Ti [P6/mmm], +1% uniaxial strain along [1-100] by LDA => volume 15.9 Å³ per atom; vs experimental value: unstrained Ti (P63/mmc): volume = 17.66 Å³/atom (diffraction)